Compound, Symmetry, System, Functional, Atomic volume [Å^3/atom], observed
OsGa7Cu8O16, P1, -, r2SCANh, 12, -
BiTa7O19, P-6c2, -, HSE06 hybrid DFT, 12, volume = 12.43 Å³/atom (diffraction)
Sc24Ge7N16S, P-6m2, no spin, r2SCAN meta-GGA, 14, -
Hf4ScN4, I4/m, -, r2SCAN meta-GGA, 13, -
Al2CaS4, Fddd, -, r2SCAN meta-GGA, 22, -
Ta5S8, C2/m, -, r2SCAN+rVV10, 18, -
VTaC, P3m1, -, r2SCAN meta-GGA, 12, -
V5TiC6, C2/m, -, r2SCAN meta-GGA, 9, -
V2Mg2O7, C2/m, -, HSE06 hybrid DFT, 12, V2Mg2O7 (P-1): volume = 12.13 Å³/atom (diffraction)
CaHg(CO3)2, R-3, -, r2SCAN meta-GGA, 12, -
ordered Ba0.8Ca0.2TiO3, P4/mmm, -, r2SCAN meta-GGA, 12, -
MnGe, P213, -, r2SCAN meta-GGA, 14, -
VNb31Mg16O96, P1, -, r2SCAN meta-GGA, 11, -
Ti3ReTc2, P4/mmm, -, r2SCAN meta-GGA, 15, -
ZnMn2C, P63/mmc, -, r2SCAN meta-GGA, 11, -
BeGeN2, Pca21, -, r2SCAN meta-GGA, 9, -
Li2CaAu3, P63/mmc, -, r2SCAN meta-GGA, 19, -
antiperovskite K3OI, -, -, r2SCAN+rVV10, 29, volume = 29.49 Å³/atom (diffraction)
ordered Cd0.5Zn0.5S, P-4m2, -, r2SCAN meta-GGA, 22, -
WHf7O16, P1, -, r2SCAN0, 11, -
NbSe, P-6m2, -, r2SCAN+rVV10, 18, -
CdZn8Fe3(PO4)8, P-1, -, r2SCAN+U, 12, -
Zr11CeO24, Cm, -, r2SCAN meta-GGA, 11, -
CuSbSe, Pnma, -, r2SCAN+rVV10, 24, -